DFT results

1. Ge₂As₂Te₅ in P-3m1: HSE06 hybrid DFT calculated widest gap near the Fermi level 0.494 eV, calculated gap between filled and empty levels 0.494 eV
2. ZnCuF₅ in C2/c, neutral F vacancy defect (VF) (site 1 of 3), calculated in a cell of 28 atoms: HSE12 (remark: not the ground state; doubtful) calculated widest gap near the Fermi level 1.794 eV
3. Pb6S2Se3Te in P-3m1, neutral Se vacancy (site 2 of 2), 36-atom cell: HSE06 hybrid DFT calculated widest gap near the Fermi level 0.479 eV, calculated gap between filled and empty levels 0.479 eV
4. NiCs₄As₂ in R-3m, neutral Cs vacancy defect (VCs) (4-fold site), calculated in a cell of 28 atoms: GAM calculated widest gap near the Fermi level 0.290 eV, calculated gap between filled and empty levels 0.000 eV
5. Zn₆S₃SeTe₂ in Cm: DFT (PBEsol) (remark: doubtful: it relaxed to a cell whose proportions differ from the given one's by over 8%) calculated widest gap near the Fermi level 0.816 eV, calculated gap between filled and empty levels 0.816 eV
6. Cs2MoOBr5 in I4mm, S substituting for O, 1 in 4: TASK calculated widest gap near the Fermi level 1.063 eV, calculated gap between filled and empty levels 1.063 eV
7. GeSi₄C₅ in C2, Ga-for-Ge substitution (GaGe), 1 out of 4: HSE06 hybrid DFT calculated widest gap near the Fermi level 1.238 eV, calculated gap between filled and empty levels 0.000 eV
8. AlAuClBr₃, Se-for-Br substitution (SeBr) (site 2 of 3) in a sheet, 1 out of 18: HSEsol calculated widest gap near the Fermi level 2.560 eV, calculated gap between filled and empty levels 1.776 eV, net spin moment of the cell 1 μB, largest spin moment on one atom 0.435 μB
9. Al₃Ga₄As₇ in Imm2, Si-for-As substitution (SiAs) (site 4 of 7), 1 out of 14: HSE06 hybrid DFT calculated widest gap near the Fermi level 1.495 eV, calculated gap between filled and empty levels 0.000 eV
10. Y2C3N6 in C2/m, manganese replacing yttrium, 1 in 6: AM05 calculated widest gap near the Fermi level 0.789 eV, calculated gap between filled and empty levels 0.212 eV
11. Al₂Ga₅InN₈ in P-42m: HSE06 hybrid DFT calculated widest gap near the Fermi level 3.081 eV, calculated gap between filled and empty levels 3.081 eV
12. GeSi₅ in C2: MGGAC calculated widest gap near the Fermi level 1.168 eV, calculated gap between filled and empty levels 1.168 eV
13. Cd2Sn2PSb3 in C2, neutral Sn vacancy, 32-atom cell: HSE06 hybrid DFT calculated widest gap near the Fermi level 0.526 eV, calculated gap between filled and empty levels 0.526 eV
14. Si₁₅Cl in Cm, intermediate pair configuration: B3PW91 calculated widest gap near the Fermi level 0.514 eV
15. Cd₅S₄Te in I-4m2, Br-for-Te substitution (BrTe), 1 out of 5: DFT-LDA calculated widest gap near the Fermi level 0.460 eV, calculated gap between filled and empty levels 0.000 eV [experiment: CdS0.8Te0.2 (alloy): optical gap 2.0 eV (film, direct allowed transition, Tauc plot)]
16. CdAg₂SiS₄ in Pmn2₁, Te-for-S substitution (TeS) (site 1 of 3), 6.25% Te doping: r2SCAN meta-GGA calculated widest gap near the Fermi level 1.220 eV, calculated gap between filled and empty levels 1.220 eV [experiment: undoped CdAg2SiS4 (Pmn21): band gap 2.56 eV (powder, diffuse reflectance)]
17. K₂MgH₄Cr₂O₁₀ in P-1, S-for-O substitution (SO) (site 2 of 5), 1 out of 20: AM05 calculated widest gap near the Fermi level 2.149 eV, calculated gap between filled and empty levels 2.149 eV
18. Ga₃PAs₂ in P3m1: GW (G₀W₀@r²SCAN) calculated widest gap near the Fermi level 1.727 eV, calculated gap between filled and empty levels 1.727 eV
19. Zr₃Ge₂SiN₈ in Imm2: TASK calculated widest gap near the Fermi level 1.957 eV, calculated gap between filled and empty levels 1.957 eV
20. CdMg₃Te₄ in P-4m2, Cl-for-Te substitution (ClTe) (next to 2 Cd and 2 Mg), 1 out of 16: DFT (PBEsol) calculated widest gap near the Fermi level 1.468 eV, calculated gap between filled and empty levels 0.000 eV [experiment: CdMg3Te4 (alloy, F-43m): band gap 2.8 eV (film)]
21. OsSr₂O₆ in P-3: HSE06 hybrid DFT calculated widest gap near the Fermi level 1.858 eV, calculated gap between filled and empty levels 1.858 eV
22. Zn₃HgO₄ in Pmn2₁, Al-for-Hg substitution (AlHg), 1 out of 4: HSE06 hybrid DFT calculated widest gap near the Fermi level 1.265 eV, calculated gap between filled and empty levels 0.000 eV
23. In₂SrN₂ in P6₃/mmc, neutral In-on-Sr antisite (InSr), calculated in a cell of 40 atoms: HSE06 hybrid DFT calculated widest gap near the Fermi level 0.394 eV, calculated gap between filled and empty levels 0.000 eV
24. AlIn₂As₃ in P6₃mc, Sn-for-In substitution (SnIn) (site 1 of 2), 1 out of 16: HSE06 hybrid DFT (remark: doubtful) calculated widest gap near the Fermi level 0.661 eV